Simulation summary

Crystal & Space group & Case & Functional & Remark & Result & expt. \\
\hline
Ba2SrTi3O9 & P3m1 & - & PBE & - & lattice parameter a 5.693 Å; lattice parameter c 7.013 Å & - \\
Sn₂GeSiO₈ & I-4 & substitutional chlorine on the oxygen site (Cl_{O}) (next to 1 Ge), 12.5% Cl-doped & PBEsol & - & average nearest-neighbor distance at the doped site 2.457 Å; relative change in volume per atom 37.89 % & - \\
KLiBiNbO₆ & R3 & - & PBE & - & directionally averaged hole effective mass (harmonic mean) 2.431 m0 & - \\
2H-elemental silver(0001) surface & - & t_film = 14.4 Å & PBEsol & doubtful: it includes the strain energy of another functional's geometry & E_surf 0.99 J/m2 & Ag (Fm-3m): mean surface energy = 1.14 J/m² (crystal-vapour) \\
sodium iron arsenide & - & thin film exposing the (100) face, ≈14-Å-thick layer with the outermost As substituted by Pb, indices in the ordered crystal's lattice basis & PBEsol & doubtful: the cells may be in different spin or electronic states, so their differences needn't come from the stated change & magnetic moment 0.28 μB/atom & - \\
Cd₄HgTe₅ & Imm2 & - & PBEsol & - & lowest optical phonon frequency at Γ (imaginary shown as negative) 21.83 cm⁻¹ & - \\
LiSr₂ReO₆ & I4/m & - & PBEsol & - & E_form -2.42 eV atom⁻¹ & - \\
GaAlO3 & R-3 & (0001) surface, 13.4 Å film & WC & - & E_vac − E_CBM 3.07 eV & - \\
Cd3ZnSe2Te2 & P3m1 & (11-20) surface, 6.7 Å film & PBE & - & mean nearest-neighbour distance 2.626 Å; vertical distance between the film's topmost and bottommost nuclei 5.120 Å; minimum distance between any two atoms 2.407 Å & - \\
Pd₂SiGe(010) surface & Pmc2₁ & t_film = 12.3 Å & LDA & - & workfunction 4.49 eV & - \\
SiGe₃(11-20) surface & R3m & H-terminated 4.0 Å slab & HSE06@PBE & - & calculated smallest direct gap 2.758 eV & - \\
cubic cesium silver antimony chloride & - & - & revPBE+D3(BJ) & - & E_form -1.58 eV atom⁻¹ & - \\
Na₄Ni₂AlGaF₁₄ & C2/m & - & PBEsol & not the ground state & volume per atom 12.0 Å^3/atom & - \\
NiCuAl & P3m1 & - & PBE & - & average DOS within approximately ±0.2 eV of the Fermi level 0.549 states/eV per atom; average Fermi velocity 4.819 10⁵ m/s; polycrystalline shear modulus in the Voigt-Reuss-Hill approximation 51.92 GPa; VRH-averaged elastic modulus E 137.8 GPa; single-crystal elastic constant C11 203.1 GPa; single-crystal elastic constant C12 94.83 GPa & - \\
Ti₂CO₆ & C222 & - & PBE & - & maximum phonon frequency at Γ (simulation cell) 1109 cm⁻¹ & - \\
InAlP₂ & Pmc2₁ & - & PBEsol & - & lattice parameter a 3.996 Å; unit-cell parameter b 6.924 Å; lattice parameter c 6.575 Å; mass per unit volume 3.719 g/cm3; mean nearest-neighbour distance 2.408 Å; minimum distance between any two atoms 2.361 Å & - \\
Pb₄SnSe₅(010) surface & R-3m & t_film = 8.6 Å & HSE06 & - & VBM depth below vacuum 4.80 eV & - \\
WMoGe₂Si₂ & P4mm & - & PET-OMat-S (machine-learned potential) & - & incompressibility 182 GPa & - \\
Nb₂CS₂ & - & substitutional phosphorus on the sulfur site (P_{S}) in a sheet, 25% P-doped & rSCAN & - & average DOS within approximately ±0.4 eV of the Fermi level 0.326 states/eV per atom & - \\
rock-salt hafnium mononitride & - & - & revTPSS & - & average DOS within approximately ±0.4 eV of the Fermi level 0.305 states/eV per atom & - \\
Si₃GeC₂O₄ & C2 & two-dimensional crystal, 1 ML & HSE06@PBE & doubtful & E_vac − E_CBM 3.95 eV & - \\
MgIn₂N₂ & R-3m & - & PBEsol & doubtful: it includes the strain energy of another functional's geometry & E_form -0.41 eV atom⁻¹ & - \\
MoGe2 & Pnma & (001) surface, 4.3 Å film & PBEsol & - & E_surf 2.37 J/m2 & - \\
Na₃Cl₂Br(110) surface & I4/mmm & t_film = 11.4 Å & PBE0@PBE & - & E_vac − E_CBM 1.18 eV & - \\
SiGe & R3m & substitutional bismuth on the germanium site (Bi_{Ge}) (site 3 of 5), 1 of 20 replaced & BLYP & doubtful: it includes the strain energy of another functional's geometry & energy of substitution 1.85 eV & - \\
Nb2AlC MAX phase & P63/mmc & (10-10) surface, 8.0 Å film & PBEsol & - & workfunction 4.20 eV & - \\
TaNbCTe & Imm2 & - & PET-MAD-S 1.6 (machine-learned potential) & - & polycrystalline shear modulus in the Voigt-Reuss-Hill approximation 89.43 GPa; VRH-averaged elastic modulus E 222.7 GPa; Poisson's ratio (Hill) 0.245; vL (polycrystal) 5.053 km s⁻¹; transverse acoustic velocity vT in polycrystalline form 2.937 km s⁻¹; Debye temperature derived from elastic moduli 380.7 K & - \\
TiO2-II & Pbcn & (001) surface, 9.8 Å film & HSE06 & - & calculated smallest direct gap 4.058 eV & bulk TiO2 (anatase, I41/amd): smallest direct gap = 3.98 eV (experiment quoted from earlier work) \\
GaAl2P3 & I-4m2 & (100) surface, 5.8 Å film & HSE06@PBE & - & calculated smallest direct gap 1.312 eV & - \\
NbFeSb & F-43m & neutral Nb vacancy, 24-atom cell, from the pure elements & PBE & doubtful & energy of formation 3.09 eV & - \\
GeSi5N8 & I-4 & Al substituting for Si (site 1 of 2), 1 in 10 & PBEsol & - & energy of substitution 1.18 eV & - \\
SrLa & - & thin film exposing the (11-20) face, ~12 Å thick & PBEsol & - & lattice parameter a 6.439 Å; unit-cell parameter b 6.673 Å; mean nearest-neighbour distance 3.532 Å; distance between the outermost atomic planes 10.45 Å & - \\